With DFT (LDA), we obtain for Hg2Sn in Fm-3m, No. 225 a volume of 26.3 Å³/atom.

Calculations on CdPb3S4 in Pmmm, No. 47 with SevenNet-0 (machine-learned potential) yield a volume of 25.5 Å³/atom.

With GFN1-xTB (tight binding), we obtain for NbS8W3 in P6_3/mmc, No. 194 a volume of 16.8 Å³/atom.

Calculations on Te in C2/m, No. 12 with DFT-PBEsol (remark: doubtful) yield a volume of 31.2 Å³/atom. When Te (P3221) is measured, the volume is 33.77 Å³/atom (diffraction).

Calculations on MnTe in I-4m2, No. 119 (at 1.5 GPa) with MACE-MPA-0 (machine-learned potential) (remark: doubtful) yield a volume of 31.7 Å³/atom. As measured, MnTe (P63/mmc) at ambient pressure has a volume of 25.25 Å³/atom (diffraction).

With DFT-PBE, we obtain for AgCu3Ti4 in Amm2, No. 38 (-1% biaxial strain in the (001) plane) a volume of 15.0 Å³/atom.

With DFT (LDA), we obtain for 1T-HfSe2 a volume of 23.3 Å³/atom.

Calculations on Ge11Sn5 in P3m1, No. 156 (at 2 GPa) with DFT (r2SCAN) yield a volume of 25.7 Å³/atom.

With DFT-PBEsol, we obtain for N2TaW in Pmm2, No. 25 (+0.5% biaxial strain in the (010) plane) a volume of 10.4 Å³/atom.

Calculations on In3GaSe4 in P3m1 with PBE+D3(BJ) yield a volume of 28.2 Å³/atom.

With DFT-PBEsol, we obtain for YBO3 in Pnma (at 3 GPa) a volume of 10.3 Å³/atom. When YBO3 (Cmcm) at ambient pressure is measured, the volume is 10.89 Å³/atom (diffraction).

With DFT-PBEsol, we obtain for C2GeSi3 in Imm2, No. 44 a volume of 13.0 Å³/atom.

With SevenNet-0 (machine-learned potential), we obtain for beta-O3Te (-3% biaxial strain in the (0001) plane) a volume of 11.6 Å³/atom. As measured, unstrained O3Te (R-3c) has a volume of 11.27 Å³/atom (diffraction).

With PET-MAD-S 1.6 (machine-learned potential), we obtain for HfN2Zr in P-6m2, No. 187 a volume of 11.8 Å³/atom.

With optB88-vdW, we obtain for SSeTe6Ti2W2 in Pm, No. 6 a volume of 26.4 Å³/atom.

With DFT-PBEsol, we obtain for CoMnS in F-43m, No. 216 (at 1.5 GPa) a volume of 12.6 Å³/atom.

With DFT-PBE, we obtain for Hf3N4O6Zr3 in Cm, No. 8 a volume of 14.3 Å³/atom.

Calculations on C2N2Nb3Ta in I4/mmm, No. 139 with DFT-PBEsol yield a volume of 10.7 Å³/atom.

Calculations on GeO6Si2 in C2, No. 5 with PET-OMat-S (machine-learned potential) yield a volume of 13.6 Å³/atom.

With rVV10, we obtain for GeSnTe2 in Pmn2_1, No. 31 a volume of 32.0 Å³/atom.

Calculations on MgO2Zn in P3m1, No. 156 (+2% biaxial strain in the (0001) plane) with DFT-PBE yield a volume of 12.5 Å³/atom.

With DFT-PBE, we obtain for C3Ir6MnZn5 in Pmma, No. 51 a volume of 12.6 Å³/atom.

With DFT-PBEsol, we obtain for Ba2FeNbO6 in P4/mmm, No. 123 (+2.4% uniaxial strain along [001]) (remark: not the ground state) a volume of 13.2 Å³/atom.

Calculations on Al2AsP in R3m, No. 160 with vdW-DF-cx yield a volume of 22.1 Å³/atom.

Calculations on Br2PtSb2Zr in Pm, No. 6 with rev-vdW-DF2 yield a volume of 26.8 Å³/atom.

With PBE+D3(BJ), we obtain for Ru2Cl3Br3 in Pm (+0.5% biaxial strain in the (001) plane) a volume of 24.7 Å³/atom.

With PET-MAD-S 1.6 (machine-learned potential), we obtain for IrNi3Si8 in R-3m (-2.4% biaxial strain in the (0001) plane) a volume of 13.2 Å³/atom.

Calculations on Nb2O10TaV in Pm, No. 6 (-2% uniaxial strain along [010]) with DFT (r2SCAN) yield a volume of 13.4 Å³/atom.

With DFT (LDA), we obtain for L12 GeNi3 in Pm-3m, No. 221 a volume of 10.7 Å³/atom.

Calculations on Fe2PtNi in Pmmm with DFT (LDA) yield a volume of 11.8 Å³/atom.

With GFN1-xTB (tight binding), we obtain for B2PN in P-4m2 a volume of 8.9 Å³/atom.

Calculations on As5GaIn4 in Cm, No. 8 with DFT (r2SCAN) yield a volume of 27.3 Å³/atom.